Compound; Symmetry; Case; Method; Result; experiment
MoHfS5; I4mm; pressure: 3 GPa; PBE; "unit-cell edge length a 6.477 Å; cell parameter along the c axis 10.96 Å; density 3.140 g/cm³; mean nearest-neighbour (NN) spacing 2.258 Å; shortest S–neighbor distance in the first coordination shell 2.175 Å; longest center-to-vertex distance in the S coordination polyhedron 2.400 Å"; -
CdZnSi2O6; R3; +4.5% biaxial strain in the (0001) plane; r2SCAN; "unit-cell edge length a 5.049 Å; cell parameter along the c axis 14.14 Å; density 5.266 g/cm³; mean nearest-neighbour (NN) spacing 1.882 Å; shortest Si–neighbor distance in the first coordination shell 1.796 Å; longest center-to-vertex distance in the Si coordination polyhedron 1.910 Å"; -
rutile TiO2; P42/mnm; uniaxial [110] strain of +1.5%; PBEsol; "unit-cell edge length a 4.633 Å; cell parameter along the c axis 2.928 Å; density 4.222 g/cm³; mean nearest-neighbour (NN) spacing 1.944 Å; shortest Ti–neighbor distance in the first coordination shell 1.938 Å; longest center-to-vertex distance in the Ti coordination polyhedron 2.010 Å"; "unstrained TiO2 (rutile, P42/mnm): density 4260 kg/m³, or 4.26 g/cm³ (298 K); unstrained TiO2 (tP6, P42/mnm): a = 4.59 Å"
Ba3FeV2O9; P63/mmc; -; PBE+U; "unit-cell edge length a 5.812 Å; cell parameter along the c axis 13.96 Å"; -
Ni6HoGe4Si2; P6/mmm; -; PBE; "unit-cell edge length a 5.101 Å; cell parameter along the c axis 7.812 Å"; -
WNiSr2O6; I4/m; -; PBEsol; "unit-cell edge length a 5.509 Å; cell parameter along the c axis 7.912 Å; density 7.107 g/cm³; mean nearest-neighbour (NN) spacing 2.062 Å"; "a = 5.56, c = 7.919 Å (powder, X-ray diffraction); WNiSr2O6 (tetragonal double perovskite, I4/m): density 6.97 g/cm³ (powder, nanostructure, 292 K, X-ray density, nanocrystalline, 49 nm crystallites, XRD Rietveld refinement)"
bcc Ta; -; -; PBE; "unit-cell edge length a 3.316 Å; density 16.48 g/cm³; mean nearest-neighbour (NN) spacing 2.872 Å"; a = 3.298 Å (cI2), density 16.6 g/cm³ (cubic)
VCoTl2F7; Imma; -; PBE+U; "unit-cell edge length a 7.814 Å; cell length b 10.86 Å; cell parameter along the c axis 8.473 Å"; -
Nb2Co2O7; C2/c; -; PBE+U; "unit-cell edge length a 8.030 Å; cell length b 8.378 Å; cell parameter along the c axis 10.72 Å; ∠(a, c) of the conventional cell 110.1 degrees"; -
FeTiCa2O6; P4/mmm; -; PBEsol; "unit-cell edge length a 5.291 Å; cell parameter along the c axis 3.819 Å; density 4.348 g/cm³; mean nearest-neighbour (NN) spacing 2.017 Å"; -
K2Zn6O7; P42/mnm; -1.6% biaxial strain in the (001) plane; r2SCAN; "unit-cell edge length a 10.67 Å; cell parameter along the c axis 3.383 Å; density 5.021 g/cm³; mean nearest-neighbour (NN) spacing 2.031 Å; shortest Zn–neighbor distance in the first coordination shell 1.868 Å; longest center-to-vertex distance in the Zn coordination polyhedron 2.011 Å"; -
TiCr3O6; R3; -; PBE; "unit-cell edge length a 4.982 Å; cell parameter along the c axis 13.93 Å; density 4.988 g/cm³; mean nearest-neighbour (NN) spacing 1.973 Å"; -
NbLiO3; C2/m; uniaxial [100] strain of -1.6%; PBEsol; "unit-cell edge length a 4.940 Å; cell length b 9.679 Å; cell parameter along the c axis 5.033 Å; density 4.169 g/cm³; mean nearest-neighbour (NN) spacing 1.965 Å; shortest Li–neighbor distance in the first coordination shell 2.049 Å"; unstrained NbLiO3 (ilmenite, R3c): density 4.628 g/cm³ (single crystal)
ZrRh; Pm-3m; -; PBE; "unit-cell edge length a 3.294 Å; density 9.020 g/cm³; mean nearest-neighbour (NN) spacing 2.853 Å"; a = 3.255 Å (CsCl-type, high-temperature form)
TiHf; Pmm2; -; PBEsol; "unit-cell edge length a 2.986 Å; cell length b 4.707 Å; cell parameter along the c axis 8.147 Å; density 9.849 g/cm³; mean nearest-neighbour (NN) spacing 2.789 Å; minimum pair distance r_min around Ti sites 2.658 Å"; -
ZnMgO2; P3m1; (0001) biaxial strain, ε = -2%; LDA; "unit-cell edge length a 3.163 Å; cell parameter along the c axis 15.60 Å; density 4.487 g/cm³; mean nearest-neighbour (NN) spacing 1.938 Å; shortest Zn–neighbor distance in the first coordination shell 1.941 Å; longest center-to-vertex distance in the Zn coordination polyhedron 1.952 Å"; -
Dy3Fe6Co5B4; P6/mmm; -; PBE; "unit-cell edge length a 5.041 Å; cell parameter along the c axis 9.939 Å"; -
Ti2HfCN2; Imm2; -; PBEsol; "unit-cell edge length a 3.082 Å; cell length b 4.334 Å; cell parameter along the c axis 9.240 Å; density 8.455 g/cm³; mean nearest-neighbour (NN) spacing 2.135 Å"; -
MoCoGe2; P21; uniaxial [010] strain of +2%; PBEsol; "unit-cell edge length a 4.791 Å; cell length b 4.807 Å; cell parameter along the c axis 4.807 Å; density 9.004 g/cm³; mean nearest-neighbour (NN) spacing 2.411 Å; shortest Co–neighbor distance in the first coordination shell 2.361 Å"; -
SnSi2Ge3; P3m1; +0.8% uniaxial strain along [1-100]; PBEsol; "unit-cell edge length a 4.076 Å; cell parameter along the c axis 9.971 Å; density 4.571 g/cm³; mean nearest-neighbour (NN) spacing 2.454 Å; shortest Ge–neighbor distance in the first coordination shell 2.392 Å; longest center-to-vertex distance in the Ge coordination polyhedron 2.561 Å"; -
rutile GeO2; P42/mnm; +0.75% uniaxial strain along [001]; PBEsol; "unit-cell edge length a 4.414 Å; cell parameter along the c axis 2.909 Å; density 6.131 g/cm³; mean nearest-neighbour (NN) spacing 1.892 Å; shortest O–neighbor distance in the first coordination shell 1.892 Å; longest center-to-vertex distance in the O coordination polyhedron 1.911 Å"; "unstrained GeO2 (rutile, P42/mnm): a = 4.39, c = 2.86 Å; unstrained GeO2 (tetragonal, P42/mnm): density 6.24 g/cm³"
anosovite-type Ta3N5; -; (001) biaxial strain, ε = -1.2%; PBE; "unit-cell edge length a 3.859 Å; cell length b 10.19 Å; cell parameter along the c axis 10.44 Å; density 9.912 g/cm³; mean nearest-neighbour (NN) spacing 1.993 Å; shortest N–neighbor distance in the first coordination shell 1.949 Å"; "Ta3N5 (Cmcm): a = 3.886, b = 10.212, c = 10.262 Å (diffraction, on the paper's own axes); unstrained Ta3N5 (Cmcm): density 9.85 g/cm³"
NiK2O2; I4/mmm; (001) biaxial strain, ε = -3%; PBEsol; "unit-cell edge length a 3.801 Å; cell parameter along the c axis 12.83 Å; density 3.026 g/cm³; mean nearest-neighbour (NN) spacing 2.093 Å; shortest O–neighbor distance in the first coordination shell 1.686 Å; longest center-to-vertex distance in the O coordination polyhedron 1.686 Å"; unstrained NiK2O2 (I4/mmm): a = 3.953, c = 12.838 Å (diffraction)
AlGa4InAs6; P3m1; uniaxial [0001] strain of -1.5%; PBEsol; "unit-cell edge length a 4.051 Å; cell parameter along the c axis 19.74 Å; density 5.152 g/cm³; mean nearest-neighbour (NN) spacing 2.453 Å; shortest As–neighbor distance in the first coordination shell 2.432 Å; longest center-to-vertex distance in the As coordination polyhedron 2.605 Å"; -